When Gd6S11 (space group C2) is calculated with GGA-PBE, the volume is 22 A^3/atom.

We ran HSE on Lu2MgS4 (lutetium magnesium sulfide) (space group Pnma) and found that its volume is 24 A^3/atom. When Lu2MgS4 (Fd-3m) is measured, the volume is 23.44 Å³/atom (diffraction).

We ran r²SCAN+rVV10 on Na2(NH3)H2 (space group Cm) and found that its volume is 12 A^3/atom.

We ran r²SCAN on Na4LiF5 (space group R-3m) and found that its volume is 11 A^3/atom.

We ran r²SCAN+rVV10 on intermetallic GdBe13 (space group Fm-3c) and found that its volume is 9 A^3/atom.

We ran r²SCAN+U on LiCrO2 (lithium chromium oxide) (space group Pmmn) and found that its volume is 9 A^3/atom. When LiCrO2 (R-3m) is measured, the volume is 8.76 Å³/atom (diffraction).

When BaTcO3 (space group Pm-3m) is calculated with r²SCAN, the volume is 13 A^3/atom.

When Fr2MgSnTe4 (space group I-42m) is calculated with r²SCAN+rVV10, the volume is 40 A^3/atom.

When Cs3AgTe2 (cesium silver telluride) (space group R-3c) is calculated with r²SCAN+rVV10, the volume is 52 A^3/atom.

When La2CoMnO6 (lanthanum cobalt manganese oxide) (space group P21/c) is calculated with GGA-PBE, the volume is 12 A^3/atom.

When Na3NiCo2O6 (sodium nickel cobalt oxide) (space group C2/m) is calculated with r²SCAN, the volume is 9 A^3/atom.

We ran GGA-PBE on WP2 (space group Cmc21) and found that its volume is 15 A^3/atom. Experiment gives it a volume of 14.64 Å³/atom (diffraction).

When beta-CuI (space group P-3m1) is calculated with r²SCAN, the volume is 28 A^3/atom. Experiment gives CuI (F-43m) a volume of 29.08 Å³/atom (diffraction).

We ran r²SCAN on K3VO4 (potassium vanadium oxide) (space group P-1) and found that its volume is 18 A^3/atom. Experimentally, K3VO4 (I-42m) has a volume of 17.82 Å³/atom (diffraction).

We ran GGA-PBE on IrSb2 (iridium antimonide) (space group Pa-3) and found that its volume is 23 A^3/atom.

We ran r²SCAN+U on NiMo2O6 (space group C2/m) and found that its volume is 12 A^3/atom.

We ran r²SCAN on intermetallic ReRuRh (space group Cmcm) and found that its volume is 14 A^3/atom.

We ran HSE on intermetallic Cs2PdBi2 (space group Cmcm) and found that its volume is 43 A^3/atom.

We ran GGA-PBE on Sc2Hf5O13 (scandium hafnium oxide) (space group P1) and found that its volume is 12 A^3/atom.

When LiAg(OH)2 (space group C2/m) is calculated with HSE, the volume is 9 A^3/atom.

We ran r²SCAN+U on α-NaVO2 and found that its volume is 10 A^3/atom.

When InVWO7 (indium vanadium tungsten oxide) (space group R3) is calculated with r²SCAN, the volume is 19 A^3/atom.

When K2InH2(BH4) (space group P-1) is calculated with r²SCANh, the volume is 17 A^3/atom.

We ran r²SCAN on γ-TeO2 (space group P212121) and found that its volume is 16 A^3/atom. In the lab, it shows a volume of 15.23 Å³/atom (diffraction).

We ran r²SCAN on Ti4FeSi3 (space group I4/mcm) and found that its volume is 14 A^3/atom.

When BaRuO2N (space group Imma) is calculated with r²SCAN, the volume is 13 A^3/atom.

When hexagonal NaBiF4 is calculated with r²SCAN, the volume is 13 A^3/atom.

We ran r²SCAN+rVV10 on K2MgSiSe4 (space group I-42m) and found that its volume is 26 A^3/atom.

We ran r²SCAN on Cs4BeSeF4 (space group P3m1) and found that its volume is 27 A^3/atom.

We ran r²SCAN+U+rVV10 on Rb2MnTiCl6 (space group Pmma) and found that its volume is 26 A^3/atom.

When intermetallic U2RhBi2 (space group Pn-3m) is calculated with r²SCAN+D4, the volume is 29 A^3/atom.

We ran GGA-PBE on Cs2AgTaS4 (space group Fddd) and found that its volume is 35 A^3/atom. Experimentally, it has a volume of 32.40 Å³/atom (diffraction).